{"formula": "PbSnF₂I₂", "sg": "P4mm, #99", "xc": "PBE0@PBE", "calculated band gap [eV]": 3.08}
{"formula": "FePt₂Ni", "sg": "P4/mmm, #123", "xc": "DFT (PBE)", "calculated band gap [eV]": 0.00}
{"formula": "Ag₂Li₄BiSb", "sg": "P4/mmm, #123", "case": "superlattice period 1 + 1", "xc": "DFT (PBEsol)", "remark": "doubtful: the cells may differ in a second way, such as a distortion that only some of them made, so their differences needn't come from the stated change", "volume [Å³/atom]": 17.7}
{"formula": "ScInAlN₃", "sg": "Imm2, #44", "xc": "LAK", "calculated band gap [eV]": 2.59}
{"formula": "WMoS₂TeSe", "sg": "P3m1, #156", "case": "superlattice period 2 + 2", "xc": "PET-MAD-S 1.6+D3(BJ) (machine-learned potential)", "volume [Å³/atom]": 20.1}
{"formula": "Pt₂S₂SeTe", "sg": "Pm, #6", "xc": "DFT (PBEsol)", "calculated band gap [eV]": 0.00}
{"formula": "NaAgCl₂", "sg": "P4/nmm, #129", "case": "superlattice period 4 + 4", "xc": "DFT (r2SCAN)", "electron effective mass [m_e]": 0.49}
{"formula": "SnSSe", "case": "isolated sheet, bilayer, parallel stacking, Se over Sn", "xc": "rev-vdW-DF2", "remark": "doubtful", "ionization potential [eV]": 6.59}
{"formula": "La₂SbO₂", "sg": "I4/mmm, #139", "xc": "MS2", "remark": "doubtful: it includes the strain energy of another functional's geometry", "formation energy [eV/atom]": -2.86}
{"formula": "NbAs", "sg": "I4₁md, #109", "xc": "DFT (PBEsol)", "calculated band gap [eV]": 0.00, "observed": "band gap = 0 eV (a metal, no gap)"}
{"formula": "Ta₂Nb₂AsP₃", "sg": "Pm, #6", "case": "superlattice period 2 + 2", "xc": "DFT (PBE)", "density [g/cm³]": 9.083, "mean distance to the nearest neighbour [Å]": 2.548, "lattice constant a [Å]": 6.775, "lattice constant b [Å]": 3.359, "lattice constant c [Å]": 11.98, "β of the conventional cell [°]": 106.4}
{"formula": "Ge₄S₂TeSe", "sg": "Pm, #6", "case": "superlattice period 3 + 3", "xc": "DFT-LDA", "volume [Å³/atom]": 21.8}
{"formula": "FePtPdNi", "sg": "Pmmm, #47", "xc": "DFT (PBE)", "formation energy [eV/atom]": -0.14}
{"formula": "fcc Pt", "xc": "DFT (PBEsol)", "remark": "doubtful", "density of states within about 0.4 eV of the Fermi level [states/eV per atom]": 1.552}
{"formula": "AgAuTl₂O₄", "sg": "P6̄m2, #187", "xc": "DFT (PBEsol)", "density [g/cm³]": 9.986, "mean distance to the nearest neighbour [Å]": 2.090, "lattice constant a [Å]": 3.441, "lattice constant c [Å]": 12.61, "mean distance from Tl to its 6 nearest neighbours [Å]": 2.283}
{"formula": "Fe₄MnPtPd₂", "sg": "Pmmm, #47", "case": "superlattice period 1 + 1", "xc": "rSCAN", "magnetic moment [μB/atom]": 2.10}